Simulation summary

1. Cs3H2F (P-3m1): PBE0 calculated band gap 4.50 eV
2. Ga₂IrNi₂PtTi₂ (P4̄m2, No. 115), lattice parameters set to Ti₂IrPtNi₂Al₂ values: BLYP calculated band gap 0.00 eV
3. tetragonal CuO₂Sr, biaxially strained by -2.4% in the (100) plane: PBEsol+DMFT calculated band gap 0.00 eV [observed: unstrained CuO2Sr (Cmcm): band gap 1.42 eV (single crystal, 300 K, polarized absorption)]
4. rhombohedral BN, shear strain of +4.5% between the [11̄00] and [112̄0] directions: AK13 calculated band gap 5.13 eV [observed: unstrained BN (3-layer polytype, R3m): optical gap 5.95 eV (8 K, micro-photoluminescence)]
5. Cu₃K₂RbSb₂ (R3̄m, No. 166): DFT (LDA) calculated band gap 1.15 eV
6. WHfS4 (Cmm2): HSE06+D3(BJ) calculated band gap 0.00 eV
7. C8H8N2O2 (C2/c), at 4.5 GPa: GW (G0W0 from PBE) calculated band gap 3.59 eV
8. NpSn₃ (Pm3̄m, No. 221), biaxially strained by +3% in the (001) plane: DFT-HSE06 calculated band gap 0.00 eV [observed: unstrained NpSn3 (Pm-3m): band gap 0 eV (a metal, no gap)]
9. Ge₂PtTi₆ (P6̄2m, No. 189), lattice parameters set to Ti₆Ge₂Si values: HISS+SOC calculated band gap 0.00 eV
10. FeMnNb (Imma, No. 74), -1% axial strain in the [100] direction: DFT-r2SCAN calculated band gap 0.00 eV
11. HfS₄Se₆Sn₄ (P3m1, No. 156): HSE06+D3(BJ) calculated band gap 1.23 eV
12. C₃H₃BrO₂ (Cmc2₁, No. 36), P = 4 GPa: PBEsol+D4 calculated band gap 2.54 eV